Crystal & Symmetry & System & Theory & Result & experiment \\
\hline
NbAs2 & C2/m & +1.2% biaxial strain in the (001) plane & PBEsol & E_strain 4.558 meV per atom; average in-plane stress (tensile positive) 3.475 GPa & - \\
BaCaZn₂Sn₂ & Imm2, #44 & at 2 GPa & r²SCAN & D(E) averaged from about 0.4 eV below to about 0.4 eV above E_F 0.247 states/eV per atom & - \\
InBr & Cmcm & -4.5% biaxial strain in the (010) plane & PBEsol & a-axis length 4.266 Å; lattice parameter b 12.56 Å; unit-cell edge length c 4.278 Å; crystallographic density D_x 5.643 g/cc; mean distance to the closest neighbouring atom 3.056 Å; distance from bromine to the closest atom in its first coordination shell 3.056 Å & InBr (Cmcm): a = 4.46, b = 12.39, c = 4.73 Å (diffraction, on the paper's own axes); unstrained InBr (Cmcm): density 4.98 g/cm³ \\
CrSe & P63/mmc & - & MACE-MPA-0 (machine-learned potential) & formation energy per atom -0.3 eV/atom & - \\